When Ti2Au2C (R-3m) is calculated with PBEsol, the volume per atom is 14.3 Å^3/atom.

When Ga6P2As3Sb (Cm) is calculated with HSE06, the volume per atom is 22.9 Å^3/atom.

We ran PBEsol on CdHgIn8Sb8Se2 (Cm) and found that its volume per atom is 33.6 Å^3/atom.

When Ti3Pt2Ni (P21/m) is calculated with MACE-MPA-0 (machine-learned potential), the volume per atom is 15.3 Å^3/atom.

In the lab, TiNi (P21/m) shows a volume of 13.68 Å³/atom (diffraction). When TiNi (Cmcm) is calculated with r2SCAN, the volume per atom is 13.5 Å^3/atom.

We ran PBEsol on In2Al2AsSb3 (P3m1) and found that its volume per atom is 30.3 Å^3/atom.

We ran PBEsol on CuAlTe2 (Fdd2) and found that its volume per atom is 26.9 Å^3/atom.

When Sn4Ge4TeSSe6 (Pm) is calculated with PBEsol, the volume per atom is 24.4 Å^3/atom.

When Sc2NiGa (P4/mmm) is calculated with SevenNet-0 (machine-learned potential), the volume per atom is 17.5 Å^3/atom.

We ran SevenNet-l3i5 (machine-learned potential) on AgAu5In4Sb4 (P-1) and found that its volume per atom is 24.9 Å^3/atom.

We ran LDA on Ba2HfZrS6 (P4mm) and found that its volume per atom is 23.9 Å^3/atom.

We ran r2SCAN+rVV10 on Li4Ta7Nb5O32 (P1) and found that its volume per atom is 11.3 Å^3/atom.

We ran MACE-MPA-0 (machine-learned potential) on Na2PtSe2 (Cmc2_1) and found that its volume per atom is 23.0 Å^3/atom.

When La2Sb (I4/mmm) is measured, the volume is 32.32 Å³/atom (diffraction). When La2Sb (I4/mmm) is calculated with r2SCAN, the volume per atom is 33.0 Å^3/atom.

When Ti3Co2Al (P4/mmm) is calculated with PBEsol, the volume per atom is 13.8 Å^3/atom.

We ran PBEsol on Zr4Pt2Pd2AlGa3 (Imm2) and found that its volume per atom is 16.7 Å^3/atom.

When CuGe2P3 (Imm2) is calculated with SevenNet-l3i5 (machine-learned potential), the volume per atom is 19.6 Å^3/atom.

When AuAlSe2 (C2/m) is calculated with r2SCAN+SOC, the volume per atom is 22.9 Å^3/atom.

When Pb4Sn2S2Te3Se (Cm) is calculated with PBEsol, the volume per atom is 29.1 Å^3/atom.

When Pd7CuAu (Cm) is calculated with PET-OMAD-S (machine-learned potential), the volume per atom is 14.5 Å^3/atom.

When ScNi2Pt2Au (Imm2) is calculated with r2SCAN, the volume per atom is 14.9 Å^3/atom.

We ran r2SCAN on Nb2Mo4IrRh (Pm) and found that its volume per atom is 15.8 Å^3/atom.

When Sr2Rh3Sb4 (Fmmm) is calculated with PBEsol, the volume per atom is 22.8 Å^3/atom.

When Sc2CoRuC4 (P-4m2) is calculated with PBEsol, the volume per atom is 10.7 Å^3/atom.